Calculated properties

| formula | symmetry | functional | remark | result | experiment |
|---|---|---|---|---|---|
| tetragonal CrMnLu₂O₇ | No. 76 | r²SCAN+U | - | E_form -2.9 eV/atom | - |
| monoclinic Bi₃O₄Br | No. 13 | r²SCAN+rVV10 | - | cell volume per atom 19 Å³/atom | Bi3O4Br (Pnna): volume = 19.23 Å³/atom (diffraction) |
| MoF3 | R-3c | GGA-PBE | - | theoretical density 3.98 g/cm³; energy above the convex hull of competing phases 12 meV/atom; cohesive energy 4.67 eV/atom | density = 4.64 g/cm³ |
| orthorhombic NbCuI₆ | No. 38 | HSE | - | theoretical energy band gap 0.6 eV | - |
| tetragonal Co₂IO₆ | No. 102 | r²SCAN | - | theoretical density 6.23 g/cm³; cohesive energy 3.85 eV/atom | - |
| α-MoCl3 | C2/m | r²SCAN+rVV10 | - | cell volume per atom 23 Å³/atom | volume = 22.22 Å³/atom (diffraction) |
| triclinic ZrCrF₆ | No. 2 | r²SCAN+rVV10 | - | theoretical density 3.81 g/cm³; energy above the convex hull of competing phases 79 meV/atom; cohesive energy 5.40 eV/atom | - |
| hexagonal Cd₃KCs₂P₃ | No. 193 | r²SCAN | - | net spin moment 0.0 μB/atom | - |
| hexagonal SnRhEr | No. 189 | GGA-PBE | 4f moments left out | net spin moment 0.0 μB/atom | - |
| C14 Fe₂Mo | - | r²SCAN | - | net spin moment 1.8 μB/atom | - |
| K2AgBi | Cmcm | r²SCAN | - | high-frequency dielectric constant ε_∞ (r2SCAN) 7.53 | - |
| LaSb3Se6 | Pmc21 | HSE | - | theoretical energy band gap 1.4 eV | - |